Computed values

- PdRu3SiGe3 in Pm: DFT-PBE electronic density of states near the Fermi level (within about 0.2 eV) 0.460 states/eV per atom
- matlockite (PbFCl) in P4/nmm, -2.25% biaxial strain in the (001) plane: DFT (r2SCAN) calculated E_g (direct) 3.971 eV [experiment: unstrained PbFCl (P4/nmm): optical gap 4.59 eV (single crystal, transmission edge)]
- rubidium germanium bromide in Pm-3m, on the lattice of RbSnBr3: PET-OMat-S (machine-learned potential) compression modulus 10 GPa
- NbMo3N4 in P-6m2, +1% biaxial strain in the (0001) plane, other dimensions held: DFT (r2SCAN) calculated band-gap energy 0.00 eV
- Mg2SnSiN4 in C2: SCAN (remark: doubtful: it includes the strain energy of another functional's geometry) formation energy per atom -0.87 eV per atom
- magnesium metavanadate in C2/m: LAK hole eff. mass (directional harmonic avg.) 3.289 m_0
- greenockite (cadmium sulfide), +1% biaxial strain in the (0001) plane: LDA (VWN) calculated band-gap energy 0.93 eV [experiment: unstrained CdS (P63mc): band gap 2.5 eV]
- HfTi2NbSi8 in Amm2: DFT-PBEsol electronic density of states near the Fermi level (within about 0.4 eV) 0.339 states/eV per atom
- gallium nitride: r2SCAN+D3(BJ)-ATM (remark: without LO-TO splitting) ω_max(Γ) 702 cm^-1 [experiment: highest zone-centre phonon 692 cm⁻¹ (300 K, inelastic x-ray scattering)]
- HfSnS2Se2 in P3m1: GW (G0W0 from PBE) calculated E_g (direct) 2.071 eV
- ordered GeS0.5Se1.5 in C2, -1.6% uniaxial strain along [001]: DFT-PBE cell volume per atom 28.3 A^3/atom
- Ti3ReS8 in Pmm2, on the lattice of Mo3ReS8: PBE+D3(BJ) electronic density of states near the Fermi level (within about 0.4 eV) 0.347 states/eV per atom